Al5CuW2 (P4/mmm), under biaxial strain of +0.8% in the (110) plane | SCAN | calculated band gap E_g 0.00 eV
ordered TlCl0.5Br0.5 (P4/mmm) | GGA-PBE | volume 31.4 Å³/atom
Ta2O5 (Pmmn) | optB88-vdW | calculated band gap E_g 2.28 eV; vs measured: Ta2O5 (phase not stated): band gap = 3.9 eV
TiSiC2 (R3m) | SevenNet-l3i5 (machine-learned potential) | bulk modulus B_0 159 GPa
W2CdZnO8 (P2), -0.8% uniaxial strain parallel to [100] | r²SCAN | electron effective mass 1.97 m_0
ordered Ge1.5Si1.5N4 (R-3m) | PET-OMAD-S (machine-learned potential) | bulk modulus B_0 268 GPa
TaTe2 (R-3m), +3% uniaxial strain parallel to [11-20] | PBE+D3(BJ) | lattice constant c 20.45 Å | theoretical density 9.155 g/cm³ | average nearest-neighbor distance 2.787 Å | shortest Te–neighbor distance in the first coordination shell 2.787 Å | longest Te bond length in the first coordination shell 2.800 Å | mean transverse normal strain -0.500 %; vs measured: unstrained TaTe2 (rhombohedral, R-3m): density = 9.4 g/cm³
In2Ca2O5 (Ima2) | PBEsol+D3(BJ) | electron effective mass 0.33 m_0
high quartz (SiO2), ε_biax = +4.5% in the (0001) plane, all other strains zero | PET-OMat-S (machine-learned potential) (remark: without LO-TO splitting) | highest-frequency Γ mode without LO–TO splitting 1054 cm⁻¹; vs measured: unstrained SiO2 (P42/mnm): highest zone-centre phonon = 966.2 cm⁻¹ (Raman)
Tl2CaSi2 (P4mm), under biaxial strain of -0.5% in the (110) plane | GGA-PBEsol | volume 28.3 Å³/atom
zinc-blende ZnTe, +1.5% uniaxial strain parallel to [110] | PBE0@PBE | calculated smallest direct gap 2.582 eV; vs measured: unstrained ZnTe (cubic, F-43m): band gap = 2.28 eV (300 K, direct)
cubic Laves phase Al2Lu (Fd-3m), under biaxial strain of +0.75% in the (001) plane | revPBE | D(E) averaged from about 0.2 eV below to about 0.2 eV above E_F 0.575 states/eV per atom